DFT results

With DFT (PBEsol), we obtain for CsRb$_{3}$Tl$_{2}$Ag$_{2}$Te$_{4}$ (Pm) a m$_{h}$* (harmonic average over directions) of 1.058 m_0, an arithmetic mean of the Voigt and Reuss shear moduli of 7.67 GPa, an E$_{Hill}$ of 20.31 GPa, a Poisson's ratio (Hill) of 0.325 and a polycrystalline longitudinal sound velocity of 2.287 km/s.

Calculations on AgGaSSe (R3m) with r2SCAN+D3(BJ) yield a calculated density of 5.079 g/cc, a mean nearest-neighbor separation of 2.434 Å, a unit-cell parameter a of 3.960 Å, a lattice constant c of 41.70 Å and a mean Ag-site bond distance (CN = 4) of 2.425 Å.

Calculations on YNi$_{3}$Ag$_{2}$ intermetallic (P6/mmm) with hybrid DFT (HSE06) yield a formation enthalpy of 0.00 eV per atom.

With DFT (r2SCAN), we obtain for MnPt2 (Immm) (remark: not the ground state) a volume of 15.1 Å^3/atom.

With PET-OMat-S (machine-learned potential), we obtain for NiAl$_{4}$Pb intermetallic (P4/mmm) an elastic constant C$_{44}$ of 2.13 GPa, a Poisson's ratio (Hill) of 0.403, a polycrystalline longitudinal sound velocity of 3.881 km/s, an isotropic aggregate V$_{S}$ of 1.566 km/s and a Debye temperature (elastic) of 195.3 K.

With DFT (PBEsol), we obtain for AgAlSeTe (I212121) an electron effective mass of 0.11 m_0.

Calculations on YScPdCu intermetallic (Amm2) with PET-OMat-S (machine-learned potential) yield a volume of 20.3 Å^3/atom.

Calculations on TiW intermetallic (Cmm2) with DFT (r2SCAN) yield a density of electronic states g(E) within roughly 0.2 eV on either side of the Fermi level of 1.253 states/eV per atom, an isotropically averaged Drude plasma energy of 4.721 eV and a (ρλ)_avg over directions of 8.564 10⁻¹⁶ Ω m².

With HISS, we obtain for CrSiTe$_{3}$ (R$\bar{3}$) (+2.4% uniaxial strain along [1-100], other dimensions held) a net spin moment of 0.60 Bohr magnetons per atom. As measured, unstrained CrSiTe3 (layered van der Waals honeycomb, R-3) has a saturation moment per atom of 0.6 μB (single crystal, 2 K, isothermal magnetization).

With PBEsol0, we obtain for In$_{3}$Al$_{2}$P$_{2}$As$_{3}$ (R3m) a calculated min. direct gap of 2.121 eV.

With DFT (PBEsol), we obtain for the calcium barium titanium oxide CaBaTi$_{2}$O$_{6}$ (Amm2) (remark: doubtful: two programs disagree under PBEsol) a mean coefficient of linear thermal expansion at T = 300 K of 6.545 ppm/°C and a Grüneisen constant γ at 300 K of 0.532.

Calculations on Pb2Ti3O8 (C2/m) (+1.5% biaxial strain in the (010) plane, other dimensions held) with SCAN0 yield a calculated min. direct gap of 4.187 eV.

With CHGNet 0.3.0 (machine-learned potential), we obtain for La$_{6}$Sb$_{3}$Se$_{2}$S (C2/m) (+1.5% uniaxial strain along [010]) (remark: without LO-TO splitting) a highest Γ-point phonon frequency of 166 1/cm.

With DFT (r2SCAN), we obtain for CoNiCu2 (I-4m2) a lowest ω$_{opt}$(Γ) (< 0 if imaginary) of 183.3 1/cm.

With hybrid DFT (HSE06), we obtain for Li$_{3}$PS$_{4}$ (P$\bar{4}$3m) a volume of 27.0 Å^3/atom.

With hybrid DFT (HSE06), we obtain for BaCaIrAgN (Imma) a calculated band gap of 0.00 eV.

With DFT (PBEsol), we obtain for Zr$_{5}$Al$_{2}$ intermetallic (C2/m) (at 6 GPa) a lowest ω$_{opt}$(Γ) (< 0 if imaginary) of 113.6 1/cm.

With MS1, we obtain for AlZnSn intermetallic (P6$_{3}$mc) a calculated band gap of 0.00 eV.

With vdW-DF2, we obtain for Al2NP (R3m) a volume of 15.9 Å^3/atom.

Calculations on Ti$_{3}$Mn$_{2}$Fe intermetallic (P4/mmm) (+3% biaxial strain in the (001) plane) with DFT (PBEsol) yield a unit-cell parameter a of 3.021 Å, a lattice constant c of 8.660 Å, a calculated density of 6.500 g/cc, a mean nearest-neighbor separation of 2.577 Å, a shortest Fe–neighbor distance in the first coordination shell of 2.578 Å and a longest center-to-vertex distance in the Fe coordination polyhedron of 2.578 Å.

With DFT (r2SCAN), we obtain for CsK2RbAu2P2 (Pm) (+2% biaxial strain in the (001) plane, other dimensions held) an energy relative to the unstrained structure of 3.215 meV per atom and a direction-averaged in-plane stress σ$_{ip}$ (positive for tension) of 0.786 GPa.

Calculations on Al$_{2}$Ge$_{2}$O$_{7}$ (C2/m) with DFT (PBEsol) (remark: doubtful) yield a m$_{h}$* (harmonic average over directions) of 1.806 m_0.

Calculations on Zr$_{3}$S$_{2}$Se$_{2}$Te$_{2}$ (P3m1) with rVV10 yield a volume of 26.8 Å^3/atom.

Calculations on CaPbSeO$_{6}$ (P312) with HISS+SOC yield an elastic constant C$_{33}$ of 118.5 GPa, an elastic constant C$_{44}$ of 41.74 GPa, a Poisson's ratio (Hill) of 0.296, a polycrystalline longitudinal sound velocity of 5.475 km/s, an isotropic aggregate V$_{S}$ of 2.946 km/s and a Debye temperature (elastic) of 417.8 K.